Calculated properties

Calculations on sodium auride in Fm-3m, cubic with SevenNet-0 (machine-learned potential) yield an average volume per atom of 30.8 Å^3/atom. With DFT-LDA, we obtain for CaGeTe2 in P4/mmm, tetragonal an average volume per atom of 28.0 Å^3/atom. Calculations on LiMgZrAu in F-43m with revTPSS yield an average volume per atom of 17.7 Å^3/atom. Calculations on AgAuSn8 in C222, orthorhombic (-2% isotropic strain within the (100) plane) with GGA-PBEsol yield an average volume per atom of 24.5 Å^3/atom. Calculations on Zr3GaC in Pm-3m with PET-MAD-S 1.6 (machine-learned potential) yield an average volume per atom of 18.3 Å^3/atom. Calculations on K6Au2Se3S in R3 with r2SCAN meta-GGA yield an average volume per atom of 34.0 Å^3/atom. With DFT-LDA, we obtain for Nb2WMoC4 in P3m1, trigonal an average volume per atom of 10.6 Å^3/atom. Calculations on HfV3P2 in I4mm with WC yield an average volume per atom of 13.7 Å^3/atom. Calculations on AgIn2AsS2 in I-4m2, tetragonal (pressure: 2 GPa) with HSE06 hybrid DFT yield an average volume per atom of 25.2 Å^3/atom. Calculations on RbHgBiBr6 in P312, trigonal with MS-PBEl yield an average volume per atom of 42.4 Å^3/atom. With GGA-PBEsol, we obtain for CsCuSi2 in P4_2/mmc, tetragonal an average volume per atom of 45.3 Å^3/atom. With vdW-DF-cx, we obtain for NaLiMgSe2 in I-4m2, tetragonal an average volume per atom of 23.6 Å^3/atom. Calculations on Ga3Al2BAs6 in P3m1, trigonal (+0.8% isotropic strain within the (0001) plane) with DFT-LDA yield an average volume per atom of 21.1 Å^3/atom. With GGA-PBEsol, we obtain for MgZnAg2 in Fm-3m, cubic an average volume per atom of 16.2 Å^3/atom. Measurements on it find a volume of 16.78 Å³/atom (diffraction). Calculations on Ni2AgSn2 in P3m1, trigonal with PET-OMat-S (machine-learned potential) yield an average volume per atom of 17.4 Å^3/atom. Calculations on MgZn3TeS2Se in Amm2, orthorhombic with HSE06 hybrid DFT yield an average volume per atom of 23.7 Å^3/atom. Calculations on C3IN in P2_1/m, monoclinic (pressure: 3 GPa) with DFT-LDA yield an average volume per atom of 16.4 Å^3/atom. With PET-OMat-S (machine-learned potential), we obtain for HfTiSi in Ima2 an average volume per atom of 17.3 Å^3/atom. With r2SCAN meta-GGA, we obtain for AlAsO4 in I41/amd an average volume per atom of 9.8 Å^3/atom. In experiments on AlAsO4 (P3121), the volume is 13.63 Å³/atom (293 K, diffraction). With GGA-PBEsol, we obtain for CoPd8 in I4/mmm, tetragonal an average volume per atom of 14.2 Å^3/atom. Calculations on Ra3BaO4 in Cmmm with r2SCAN+D4 yield an average volume per atom of 22.8 Å^3/atom. Calculations on sodium tetrathiophosphate in Pmn2_1, orthorhombic with r2SCAN+D3(BJ) yield an average volume per atom of 25.1 Å^3/atom. In experiments on Na3PS4 (P-421c), the volume is 21.44 Å³/atom (300 K, diffraction). Calculations on 1T-silicon ditelluride in P-3m1, trigonal with rVV10 yield an average volume per atom of 28.7 Å^3/atom. Calculations on Ba2TaVN6 in Amm2, orthorhombic with HSE06 hybrid DFT yield an average volume per atom of 16.6 Å^3/atom.